Task: estimate the r2SCAN meta-GGA result for LaZnB5O10 (space group P21/c).
Answer: volume 9.4 Å³ per atom
In experiments on it, the volume is 9.43 Å³/atom (295 K, diffraction).

Q: What does r2SCAN meta-GGA give for Ni$_2$Rh (space group Cmcm)?
A: The volume is 11.9 Å³ per atom.